Computed values

HfTiMoCu (P4mm, tetragonal)
functional: GGA-PBEsol
ΔEf: -0.13 eV/atom

Na10Pd5S9O (Cm), close pair
functional: r2SCAN meta-GGA
remark: doubtful: the reference from which the result counts may be unsound
pair interaction energy (negative = attractive): -0.323 eV

Y4Ni2Ru2Ga (Cm, monoclinic)
functional: MACE-MPA-0 (machine-learned potential)
volume per atom: 20.4 A^3/atom

In3AlSbAs3 (Amm2)
functional: MS-PBEl
ΔEf: -0.24 eV/atom

fcc iron, substitutional cobalt atom, 6.25% Co doping
functional: OFR2
electronic density of states near the Fermi level (within about 0.4 eV): 1.098 states/eV per atom
spin polarization around the Fermi energy: -59.11 %
total spin moment per cell: 40.89 μB
maximum atom-resolved spin moment: 2.627 μB

Pb2FeBiO6 (C2/m, monoclinic), (010) surface, 8.5 Å thick
functional: DFT-LDA
remark: not the ground state
magnetic moment per atom: 0.36 μ_B/atom

Ba2Mg4AgAuSi2 (Amm2, orthorhombic)
functional: DFT-LDA
electronic density of states near the Fermi level (within about 0.4 eV): 0.427 states/eV per atom
mixing energy relative to BaMg2AuSi and BaMg2AgSi in the I4mm structure: -0.365 meV atom⁻¹

SrMgAu2Ge2 (P-3m1, trigonal), (11-20) surface, 4.4 Å thick
functional: DFT-LDA
electronic density of states near the Fermi level (within about 0.2 eV): 0.409 states/eV per atom

MnAu8Cu2 (C2/m, monoclinic), (001) surface, 12.1 Å thick
functional: GGA-PBEsol
magnetic moment per atom: 0.38 μ_B/atom

Fe4Pt5 (I4/mmm, tetragonal), (110) surface, 11.4 Å thick
functional: r2SCAN meta-GGA
electronic density of states near the Fermi level (within about 0.2 eV): 0.754 states/eV per atom
spin polarization around the Fermi energy: -46.55 %
maximum atom-resolved spin moment: 3.457 μB

KNa2VO4 (I-42m, tetragonal)
functional: HSE06 hybrid DFT
calculated maximum bandgap in the neighbourhood of the Fermi energy: 5.665 eV
calculated HOMO-LUMO gap: 5.665 eV

ScAlN2 (Pmm2, orthorhombic), neutral nitrogen vacancy (site 6 of 6), 48 atoms per supercell, pure elements as reference
functional: r2SCAN meta-GGA
formation energy: 4.53 eV

Hf2SSe3 (P2_1/m, monoclinic), atomically thin sheet, 2-layer slab
functional: GLLB-SC
calculated lowest direct bandgap: 1.503 eV
measured: bulk Hf2SSe3 (alloy, P-3m1): band gap 1.35 eV (300 K, optical absorption edge)

VNi2Zn (P4/mmm), Hg substituting for Zn, 1 in 8
functional: AM05
electronic density of states near the Fermi level (within about 0.4 eV): 0.743 states/eV per atom

Ba3Mg2Al7 (R-3m, rhombohedral), mercury dopant on an aluminum site (6-fold site), 1 of 28 replaced
functional: r2SCAN meta-GGA
electronic density of states near the Fermi level (within about 0.4 eV): 0.433 states/eV per atom

Ca3SiO4Br2 (P-1), (010) surface, 14.6 Å film
functional: r2SCAN meta-GGA
calculated lowest direct bandgap: 4.749 eV